Calculated properties

Experimentally, unstrained Li2CdSiO4 (Pnma) has a volume of 11.11 Å³/atom (diffraction). We ran PBE on Li2CdSiO4 (C2/m) (+1.2% biaxial strain in the (001) plane) and found that its volume is 10.2 Å³ per atom.
We ran r²SCAN+rVV10 on Ti$_{2}$SiGe (C2/m, monoclinic) (-2.4% biaxial strain in the (001) plane) and found that its density of states within about 0.2 eV of the Fermi level is 0.465 states/eV per atom and its mean Fermi velocity is 3.604 10⁵ m/s.
We ran r²SCAN on NaLiMn$_{4}$O$_{8}$ (Pmmn, orthorhombic) and found that its largest spin moment on one atom is 3.750 μB.
When B2 NiAl (Pm-3m, cubic) (-0.75% biaxial strain in the (001) plane) is calculated with PBEsol, the density of states within about 0.2 eV of the Fermi level is 0.409 states/eV per atom, the mean Fermi velocity is 7.396 10⁵ m/s, the energy relative to the unstrained cell is 0.493 meV/atom and the mean in-plane stress, positive in tension is -0.827 GPa.
When NiPt$_{3}$Pd$_{2}$Au$_{2}$ (Fmm2, orthorhombic) (+0.75% biaxial strain in the (010) plane) is calculated with EAM (force field), the energy relative to the unstrained cell is 1.710 meV/atom and the mean in-plane stress, positive in tension is 2.407 GPa.
In the lab, unstrained BaZnOS (Cmcm) shows a band gap of 3.9 eV (powder, diffuse reflectance). When BaZnOS (Cmcm, orthorhombic) (+3.6% biaxial strain in the (100) plane) is calculated with PBE0@PBE, the calculated band gap is 4.36 eV.
We ran rSCAN on a sheet of Pt2S3Se (remark: doubtful) and found that its electron affinity is 4.45 eV.
We ran PET-OMat-S+D3(BJ) (machine-learned potential) on HfZr4O10 (I4/m) (+1.5% biaxial strain in the (001) plane) and found that its volume is 11.2 Å³ per atom.
We ran PBE+U on NaMnGe$_{3}$O$_{8}$ (P-1, triclinic) and found that its largest spin moment on one atom is 3.790 μB.
When SnGe (F-43m) is calculated with PBEsol, the volume is 28.6 Å³ per atom.
When Cd3S2Se (P3m1) (-2% biaxial strain in the (10-10) plane) is calculated with PBEsol, the hole mass (harmonic mean over directions) is 0.277 m_e, the energy relative to the unstrained cell is 5.217 meV/atom and the mean in-plane stress, positive in tension is -1.530 GPa.
We ran PBEsol on In$_{2}$AlN$_{2}$As (Pm, monoclinic) (+0.8% biaxial strain in the (010) plane) and found that its density of states within about 0.4 eV of the Fermi level is 0.136 states/eV per atom, its energy relative to the unstrained cell is 1.293 meV/atom and its mean in-plane stress, positive in tension is 1.301 GPa.